NbCu (R-3m)
functional: PBE+SOC
calculated band gap: 0.00 eV

ScTlS2 (P63/mmc), +1% biaxial strain in the (10-10) plane
functional: r²SCAN
calculated band gap: 1.17 eV
experiment: unstrained ScTlS2 (P63/mmc): band gap 1.51 eV (optical)

PbHf4C3Ge2 (R3m), at 6 GPa
functional: rev-vdW-DF2
calculated band gap: 0.00 eV

Sb2SSeTe, 2D form, +4.5% biaxial strain in its plane
functional: GGA-PBE
calculated band gap: 0.51 eV

InBP2 (R3m), at 1.5 GPa
functional: GGA-PBE
calculated band gap: 0.00 eV

half-Heusler VFeSb
functional: r²SCAN
calculated band gap: 0.60 eV

AuInV4Se8 (F-43m)
functional: r²SCAN
calculated band gap: 0.00 eV

W2MoS6, 2D form
functional: HSE06@PBE
calculated band gap: 2.46 eV

GaAl3O6 (R3), +1% uniaxial strain along [0001]
functional: RPBE+D3
calculated band gap: 4.88 eV
experiment: GaAl3O6 (alloy, R-3c): band gap 7.88 eV (film, XPS energy-loss onset)

InGa2AlO6 (Cm), at 12 GPa
functional: GGA-PBE
calculated band gap: 2.46 eV

GeSb2Te4, sheet, -1% uniaxial strain along a shortest lattice vector
functional: RPBE
calculated band gap: 0.84 eV

Ba2ScTaO6 (P4/mmm)
functional: MS2
calculated band gap: 1.11 eV
experiment: Ba2ScTaO6 (Fm-3m): band gap 4.66 eV (powder, diffuse reflectance)

LaYO3 (P3m1), +1% biaxial strain in the (0001) plane
functional: PBE0@PBE
calculated band gap: 6.59 eV

In2Te5 (diindium pentatelluride) (I4/m)
functional: PBE+D3(BJ)
calculated band gap: 0.85 eV

tetragonal magnesium hydride
functional: GGA-PBE
calculated band gap: 3.72 eV

Al4P3As (Amm2)
functional: GLLB-SC
calculated band gap: 2.42 eV

SnZr2Te6 (P-3m1)
functional: LDA
calculated band gap: 0.00 eV

HfS2 (hafnium disulfide) (P6_3/mmc)
functional: PBEsol0
calculated band gap: 1.36 eV
experiment: HfS2 (phase not stated): band gap 2.0 eV (bulk)

RhIr3O8 (Cmmm), -1% biaxial strain in the (001) plane
functional: GGA-PBEsol
calculated band gap: 0.00 eV

BiAsO4 (bismuth arsenate) (I-4)
functional: HSE06@PBE
calculated band gap: 4.57 eV

tetragonal zirconium oxysulfide, -1% uniaxial strain along [110]
functional: PBE0
calculated band gap: 2.20 eV

HfSnO4 (P-4m2)
functional: HSE06@PBE
calculated band gap: 3.14 eV

Cd3SeTe2 (Imm2)
functional: GGA-PBEsol
calculated band gap: 0.46 eV

2H delafossite AuAlO2
functional: GGA-PBEsol
calculated band gap: 0.73 eV